Simulation summary

vdW-DF-cx run on hexagonal YH3O3 [P63/m], (0001) surface, 5.2 Å film (remark: doubtful: it includes the strain energy of another functional's geometry) finished: surface energy = 1.03 J/m2
DFT-HSE06 run on SmNi2Ge2 [I4/mmm, tetragonal], (1 0 0) face, t_film = 4.1 Å (remark: doubtful: it includes the strain energy of another functional's geometry) finished: surface energy = 1.22 J/m2
DFT-r2SCAN run on Ti3CS [Cmcm], neutral C vacancy, 30-atom cell, from the pure elements finished: formation energy = 2.52 eV
r2SCAN-L run on SrTaNO2 [I4cm, tetragonal] finished: computed widest gap near the Fermi level = 1.688 eV, computed gap between filled and empty levels = 1.688 eV [experimental value: SrTaNO2 (alloy, I4/mcm): band gap = 2.2 eV]
r2SCAN+rVV10 run on Ca5Ag [C2/m, monoclinic], (1 0 0) face, t_film = 12.1 Å (remark: doubtful) finished: density of states within about 0.2 eV of the Fermi level = 1.112 states/eV per atom
PBEsol+DMFT run on Rh3Ni [Pm-3m], (111) surface, 8.6 Å film finished: largest lasting moment of a d shell in the paramagnet = 0.495 μB, largest instantaneous moment of a d shell = 1.312 μB, mass enhancement of the quasiparticles = 1.639
r2SCAN+rVV10 run on Ga2S2Te [I4_1md, tetragonal] finished: computed widest gap near the Fermi level = 2.515 eV, computed gap between filled and empty levels = 2.515 eV
DFT-PBEsol run on RbSc2F7 [Cmmm, orthorhombic] finished: volume = 14.2 Å³/atom
DFT-PBEsol run on Ru3GeSi2 [P4/mmm, tetragonal] finished: density of states within about 0.4 eV of the Fermi level = 0.168 states/eV per atom
DFT-PBEsol run on MgLaY, (100) surface slab, about 8 Å thick, with zinc in place of the outermost magnesium finished: work function = 3.11 eV
DFT-HSE06 run on Cd4HgSe5 [R3m], (11-20) surface, 8.6 Å film finished: electron affinity = 4.20 eV
DFT-PBEsol run on Ra2Sn [Fm-3m] finished: volume = 50.8 Å³/atom
N12 run on IrCo5 [P-62m, hexagonal], zinc atom occupying a cobalt lattice site (ZnCo) (next to 9 Co and 3 Ir), 1/30 substitution (remark: doubtful: it includes the strain energy of another functional's geometry) finished: substitution energy = -0.11 eV
r2SCAN+SOC run on LaY4Al2 [R-3m, rhombohedral] finished: density of states within about 0.2 eV of the Fermi level = 0.821 states/eV per atom
DFT-r2SCAN run on Ta2RhAl3 [P6_3/mmc, hexagonal] finished: lattice constant a = 5.147 Å, lattice constant c = 7.956 Å
DFT-r2SCAN run on wolframite-type magnesium molybdate [P2/c, monoclinic], (0 1 0) face, t_film = 11.4 Å finished: ionization potential = 7.16 eV
rVV10 run on TaSeTe [P3m1, trigonal] finished: volume = 25.4 Å³/atom
DFT-r2SCAN run on TiSiSb [P4/nmm], (100) surface, 7.2 Å film finished: surface energy = 1.42 J/m2
r2SCAN+SOC run on HfTa3C4 [I4/mmm, tetragonal], neutral vacancy on the carbon sublattice (VC) (next to 1 Hf and 5 Ta), supercell of 32 atoms finished: density of states within about 0.4 eV of the Fermi level = 0.294 states/eV per atom
DFT (LDA) run on Pt6Al7InSi [P1] (remark: doubtful: it includes the strain energy of another functional's geometry) finished: formation energy = -0.89 eV/atom
DFT-r2SCAN run on L12 NbIr3, (3 1 1) face, t_film = 7.0 Å finished: density of states within about 0.2 eV of the Fermi level = 0.916 states/eV per atom
sX-LDA run on Cd4ZnSe2Te3 [Imm2], (010) surface, 4.4 Å film finished: ionization potential = 5.98 eV
PET-OMat-S (machine-learned potential) run on SrMgAgAl2 [Imm2, orthorhombic] finished: lowest optical phonon at the zone centre (negative if imaginary) = 88.54 cm⁻¹
DFT-r2SCAN run on Au2Ag3Zn6 [C2/m, monoclinic], (1 0 0) face, t_film = 6.2 Å (remark: doubtful) finished: work function = 4.28 eV
DFT-PBEsol run on Mn4Cr3Ru [Pmmm, orthorhombic] (remark: doubtful) finished: density = 8.763 g/cm³, mean distance to the nearest neighbour = 2.385 Å, lattice constant a = 2.825 Å, lattice constant b = 4.019 Å, lattice constant c = 7.958 Å, mean distance from Mn to its 8 nearest neighbours = 2.451 Å
DFT-r2SCAN run on GdZnAsO [P4/nmm, tetragonal], (1 0 0) face, t_film = 5.9 Å finished: ionization potential = 3.63 eV
MS-PBEl run on V3Rh2 [Fmmm, orthorhombic] finished: density of states within about 0.4 eV of the Fermi level = 1.062 states/eV per atom
r2SCAN+rVV10 run on CoNi3Pt4Se16 [P1, triclinic] finished: density = 8.095 g/cm³, mean distance to the nearest neighbour = 2.412 Å, lattice constant a = 8.102 Å, lattice constant b = 8.107 Å, lattice constant c = 8.866 Å, mean distance from Co to its 6 nearest neighbours = 2.378 Å
DFT-HSE06 run on ordered Pb2MgGeSe0.5S3.5 [Fmm2, orthorhombic] finished: formation energy = -0.63 eV/atom
PBEsol+DMFT run on antiperovskite MgCo3C [Pm-3m], Li substituting for Mg, 1 in 8 finished: largest lasting moment of a d shell in the paramagnet = 0.402 μB, largest instantaneous moment of a d shell = 1.447 μB
DFT-r2SCAN run on bismuth orthogermanate (Bi4Ge3O12) [I-43d, cubic] finished: formation energy = -1.60 eV/atom
DFT (LDA) run on MnGa5 [I4/mcm, tetragonal], indium atom occupying a gallium lattice site (InGa) (9-fold site), 1/20 substitution finished: density of states within about 0.4 eV of the Fermi level = 0.642 states/eV per atom, spin polarisation near the Fermi level = -29.14 %, net spin moment of the cell = 7.353 μB, largest spin moment on one atom = 1.791 μB